PBE0 gives monoclinic gallium oxide (+1% axial strain in the [010] direction) a computed smallest direct gap of 4.858 eV. Measurements on unstrained Ga2O3 (β, monoclinic, C2/m) find a smallest direct gap of 4.76 eV.

HSE06 predicts that ordered Mg0.75Zn0.25O (Pm) has a computed smallest direct gap of 4.339 eV.

DD-RSH-CAM gives Be4CdSSe4 (Imm2) a computed smallest direct gap of 4.202 eV.

PBEsol predicts that Sr3ZnN2O (P4/mmm) (on the lattice of Ba3ZnN2O) has a computed smallest direct gap of 0.613 eV.

HSE06 gives vacancy-ordered double perovskite cesium titanium iodide a computed smallest direct gap of 1.975 eV.

DD-r²SCANH predicts that BiInS3 (Cmc2_1) has a computed smallest direct gap of 2.698 eV. Experiment gives BiInS3 (Pnma) a band gap of 1.3 eV (film, 500 nm, optical absorption).

r2SCAN predicts that HfK2PbTe4 (P2/m) (pressurized to 2 GPa) has a computed smallest direct gap of 0.588 eV.

WC gives Sr2ZnTe2F2 (P-4m2) a computed smallest direct gap of 1.737 eV.

B3PW91 gives Ba2GeN4Si (I-4) a computed smallest direct gap of 4.175 eV.

HSE06 predicts that InN4Sc2Y (I-4m2) (biaxially strained by -0.8% in the (001) plane) has a computed smallest direct gap of 1.842 eV.

HSE06 gives Li2ZnSiS4 (Pmn21) a computed smallest direct gap of 4.104 eV.

r2SCAN gives ordered Mg0.25Zn0.75O (Cmcm) a computed smallest direct gap of 1.896 eV. Experiment gives Mg0.25Zn0.75O (alloy, wurtzite, P63mc) a band gap of 3.8 eV (film, 300 K, optical absorption).

HSE06 predicts that AlCuSe4Si (I-4) has a computed smallest direct gap of 3.180 eV.

LC-ωPBE predicts that AlBP2 (P3m1) (pressurized to 5 GPa) has a computed smallest direct gap of 7.304 eV.

HSE06 predicts that C4Si3Ti (P-4m2) (pressurized to 8 GPa) has a computed smallest direct gap of 2.224 eV.

r2SCAN predicts that Ba4PoTe3 (Pm-3m) (biaxially strained by +2.4% in the (001) plane) has a computed smallest direct gap of 1.971 eV.

HSE06 gives As2BIn4PSb2 (Cm) (biaxially strained by -0.8% in the (001) plane) a computed smallest direct gap of 0.403 eV, an energy relative to the unstrained cell of 1.204 meV/atom and a mean in-plane stress, positive in tension of -0.911 GPa.

r2SCAN gives Pb2MgSnTe4 (R3m) (-1% biaxial strain in the (11-20) plane) a computed smallest direct gap of 0.826 eV.

evGW0@r²SCAN gives C3Si2Ti (P3m1) (-3% axial strain in the [0001] direction) a computed smallest direct gap of 1.950 eV.

evGW@r²SCAN predicts that magnesium hexafluorogermanate (Fm-3m) has a computed smallest direct gap of 12.54 eV.

HSE06+D3(BJ) gives ZnN6 (P21/c) (+2% biaxial strain in the (001) plane, other dimensions held) a computed smallest direct gap of 5.320 eV.

HSE06 gives HMgN (Ama2) a computed smallest direct gap of 3.973 eV.

HISS gives CuAu-ordered CuInS2 (P-4m2) (-1% biaxial strain in the (001) plane) a computed smallest direct gap of 1.851 eV, an energy relative to the unstrained cell of 1.192 meV/atom and a mean in-plane stress, positive in tension of -0.904 GPa. When unstrained CuInS2 (chalcopyrite, I-42d) is measured, the band gap is 1.5 eV (298 K).

TPSSh gives Br6Na2PbSr (R3) a computed smallest direct gap of 4.789 eV.

HSE06 predicts that Al5N2P3 (Imm2) has a computed smallest direct gap of 0.695 eV and a hole mass (harmonic mean over directions) of 0.446 m_e.

OFR2 gives LaNaO2 (R-3m) a computed smallest direct gap of 2.138 eV.

HSE06 predicts that Ge6S5Se (C2/m) (remark: doubtful: the gap is so narrow that the bands may be crossed or inverted) has a computed smallest direct gap of 0.138 eV.

HSEsol predicts that HgP4Sn2Zn (I-4) has a computed smallest direct gap of 1.100 eV and a hole mass (harmonic mean over directions) of 0.158 m_e.

HSE06 gives SnTaNbO6 (Cm) a computed smallest direct gap of 3.876 eV.

CAM-B3LYP gives CdHg2Zn2Se5 (I-4m2) (-1% biaxial strain in the (001) plane) a computed smallest direct gap of 3.221 eV, an energy relative to the unstrained cell of 1.055 meV/atom and a mean in-plane stress, positive in tension of -0.637 GPa.

HSE06 predicts that Al2S2Se (Imm2) (on the lattice of Ga2S2Se) has a computed smallest direct gap of 2.171 eV.

evGW@r²SCAN gives LaLi2NaP2 (P-3m1) a computed smallest direct gap of 2.156 eV.